NaYS2 (R-3m): theory against experiment

Highest zone-center phonon (calculated without LO-TO splitting). Calculations give 272.6 cm⁻¹ with PET-OMAD-S (machine-learned potential), 268.1 cm⁻¹ with DFT (PBE), 281 cm⁻¹ with r2SCAN+rVV10, 272 cm⁻¹ with DFT (PBEsol), 278 cm⁻¹ with r2SCAN meta-GGA and 277.8 cm⁻¹ with DFT-LDA. In the lab it is 279 cm⁻¹ (powder, Raman).

Lattice constant a. Calculations give 3.982 Å with DFT (PBE), 3.972 Å with r2SCAN meta-GGA and 3.935 Å with DFT (PBEsol). In the lab it is 3.96 Å (X-ray diffraction), 3.968 Å (powder, diffraction) and 3.96 Å (302 K, diffraction).

Volume. Calculations give 22.88 Å³/atom with LAK, 22.39 Å³/atom with SCAN, 22.29 Å³/atom with WC, 22.95 Å³/atom with PET-OMat-S (machine-learned potential), 22.09 Å³/atom with PET-OMAD-S (machine-learned potential), 22.09 Å³/atom with HSEsol, 22.64 Å³/atom with HSE06 hybrid DFT, 22.08 Å³/atom with DFT (PBEsol), 22.65 Å³/atom with r2SCAN meta-GGA, 22.92 Å³/atom with DFT (PBE), 21.21 Å³/atom with DFT-LDA, 23.03 Å³/atom with SevenNet-l3i5 (machine-learned potential), 22.59 Å³/atom with mBEEF and 23.85 Å³/atom with RPBE. Measurements give 22.49 Å³/atom (302 K, diffraction).

Lattice constant c. Calculations give 19.76 Å with DFT (PBEsol), 19.82 Å with r2SCAN meta-GGA and 20.03 Å with DFT (PBE). In the lab it is 19.89 Å (powder, diffraction) and 19.867 Å (X-ray diffraction).